First-principles data

Q: What does PET-OMat-S (machine-learned potential) give for Zr3Al (space group Pm-3n, #223)?
A: The volume is 21.2 Å³/atom.
Experiment gives Zr3Al (Pm-3m) a volume of 21.18 Å³/atom (diffraction).